DFT results

[r2SCAN] ZrTiGe2 [P2/m, monoclinic]: volume = 17.7 Å³ per atom
[rSCAN] In3BN4 [P-43m, cubic]: volume = 12.5 Å³ per atom
[r²SCAN+SOC] WNbCSn [P-6m2, hexagonal]: volume = 15.3 Å³ per atom
[SCAN+rVV10] rock salt ZnO: volume = 9.7 Å³ per atom [experiment: ZnO (P63mc): volume = 11.90 Å³/atom (298 K, diffraction)]